We ran TASK on K₂CuSb (#63) (biaxially strained by +1% in the (001) plane) and found that its calculated electronic band gap is 1.9 eV.
When In₂PBr (#31) (ε_[100] = +1.5%, uniaxial) is calculated with HSE06@PBE (remark: doubtful: the k-points may have missed a band edge, or a crossing of bands), the calculated electronic band gap is 0.7 eV.
We ran HSE on SnGeSb₂Te₅ (#8) and found that its calculated electronic band gap is 0.0 eV.
When KGeI3 (R3m) is calculated with GW (G0W0@PBE), the calculated electronic band gap is 1.7 eV.
When CoInNi (#156) is calculated with vdW-DF-cx, the calculated electronic band gap is 0.0 eV.
We ran GW (G0W0@PBE) on Ga₃PAs₂ (#119) and found that its calculated electronic band gap is 1.4 eV.
We ran GGA-PBEsol on Sn₃PbGe₄Si₄ (#8) (ε_[010] = -0.5%, uniaxial) and found that its calculated electronic band gap is 0.0 eV.
We ran optB88-vdW on NbF5 (I4/m) and found that its calculated electronic band gap is 4.6 eV.
When HfNb5C3N3 (Cm) is calculated with GGA-PBEsol, the calculated electronic band gap is 0.0 eV.
We ran GGA-PBE on Ruddlesden–Popper Li₂SrNb₂O₇ (#139) (biaxially strained by +1% in the (001) plane) and found that its calculated electronic band gap is 1.5 eV.
We ran GGA-PBE on B2 MgLu and found that its calculated electronic band gap is 0.0 eV.
We ran r²SCAN on RbTiSSe (#25) (remark: doubtful: so small a gap may close between the k-points) and found that its calculated electronic band gap is 0.1 eV.
We ran GGA-PBEsol on Cd₂Mg₂S₃Te (#47) (under 4 GPa pressure) and found that its calculated electronic band gap is 0.0 eV.
When SrTiSi₂ (#26) is calculated with PW91, the calculated electronic band gap is 0.0 eV.
Measurements on WO3 (P21/c) find a band gap of 2.72 eV. We ran PBE0@PBE on cubic WO₃ and found that its calculated electronic band gap is 2.8 eV.
We ran HSE03 on alpha-AlAsO₄ (biaxially strained by +1% in the (0001) plane) and found that its calculated electronic band gap is 5.4 eV.
Experimentally, unstrained InTe (I4/mcm) has a band gap of 0.22 eV (polycrystal, optical absorption). When InTe (#187) (biaxially strained by +0.75% in the (0001) plane) is calculated with PBE0, the calculated electronic band gap is 1.3 eV.
When BiIr2NbS8 (Pmn21) (+2% biaxial strain in the (001) plane, other dimensions held) is calculated with r2SCAN+D3(BJ) (remark: doubtful: the gap is so narrow that the bands may be crossed or inverted), the calculated electronic band gap is 0.1 eV.
We ran GGA-PBEsol on PtNi₃Ge₂Si₂ (#6) (biaxially strained by +1.5% in the (001) plane) and found that its calculated electronic band gap is 0.0 eV.
We ran GGA-PBEsol on WV₃C₄ (#164) (cell parameters taken from WV₃N₄) and found that its calculated electronic band gap is 0.0 eV.
We ran GGA-PBE on ordered Ge₀.₅Si₀.₅O₂ (#65) and found that its calculated electronic band gap is 2.7 eV.
When Ga3PO7 (R3m) is calculated with PBEsol+D3, the calculated electronic band gap is 3.0 eV.
We ran SCAN on AuGaSn (I4mm) and found that its calculated electronic band gap is 0.0 eV.
In experiments on AlGa2N3 (alloy, P63mc), the band gap is 4.09 eV (film, photoluminescence peak). We ran HSE06@PBE on AlGa₂N₃ (#63) and found that its calculated electronic band gap is 2.9 eV.